Simulation summary

compound & symmetry & system & theory & remark & cell volume per atom [Å3/atom] & measured \\
\hline
U2NBiTe2 & P-4m2 & - & DFT (PBEsol) & - & 23.8 & - \\
Ta2Mo5 & R-3m & +1% biaxial strain in the (10-10) plane & EAM (force field) & - & 16.4 & - \\
Ca2Lu3ScO8 & Cm & - & DFT (PBEsol) & - & 12.8 & - \\
SnPb3SSe3 & I4mm & - & r2SCAN meta-GGA & - & 28.5 & - \\
Mg3Zn3S4Se2 & P3m1 & -1% [1-100] uniaxial strain & PET-MAD-S 1.6 (machine-learned potential) & - & 22.1 & - \\
cubic perovskite barium bismuthate & - & under an applied pressure of 16 GPa & mBEEF & - & 15.1 & BaBiO3 (C2/m) at ambient pressure: volume 16.35 Å³/atom (diffraction) \\
BaNaSeF & P4/nmm & - & DFT (PBEsol) & - & 23.6 & - \\
Ta2Sn2S7Se & P3m1 & at 2 GPa & DFT-LDA & - & 19.4 & - \\
In2Al6AsPSb6 & Cm & -4.5% biaxial strain in the (001) plane & r2SCAN meta-GGA & - & 26.9 & - \\
MgSc2SnO & P4/mmm & - & MACE-MPA-0 (machine-learned potential) & - & 19.6 & - \\
SrMg5P4 & P-3m1 & - & r2SCAN meta-GGA & - & 21.2 & - \\
IrSnTe & P21/c & - & r2SCAN meta-GGA & - & 22.8 & - \\
Ta (tantalum) & Fm-3m & - & DFT-LDA & - & 17.7 & Ta (P-421m): volume 18.44 Å³/atom (295 K, diffraction) \\
Ag2MgCl2Br2 & Cmmm & - & DFT (PBEsol) & - & 23.6 & - \\
GaAlTe3 & Cmc21 & - & r²SCAN+D3(BJ) & - & 29.3 & - \\
BaCo2Si & P63/mmc & -3.6% (0001) biaxial strain & PET-OMat-S (machine-learned potential) & - & 19.3 & - \\
BaGe3Te4 & Pm & - & HSE06 hybrid DFT & - & 31.9 & - \\
TaRhCoHg & I-4m2 & - & SevenNet-0 (machine-learned potential) & doubtful: it relaxed to a cell whose proportions differ from the given one's by over 8% & 15.8 & - \\
CuTiNS & R-3m & - & PET-OMat-S (machine-learned potential) & - & 13.0 & - \\
Li2PtH6 (lithium hexahydridoplatinate(IV)) & Fm-3m & +2% [110] uniaxial strain & MACE-MPA-0+D3(BJ) (machine-learned potential) & - & 8.2 & - \\
CrCo12Sn3 & P4/mmm & - & DFT (PBEsol) & doubtful & 11.8 & - \\
CdHg3S2Te2 & R3m & +1% uniaxial strain along [1-100] & r2SCAN meta-GGA & - & 30.7 & - \\
Nb8Ti & I4/mmm & -1.2% biaxial strain in the (100) plane & DFT (PBEsol) & - & 17.2 & - \\
Ti3TaC2N2 & R-3m & - & DFT (PBEsol) & - & 9.9 & - \\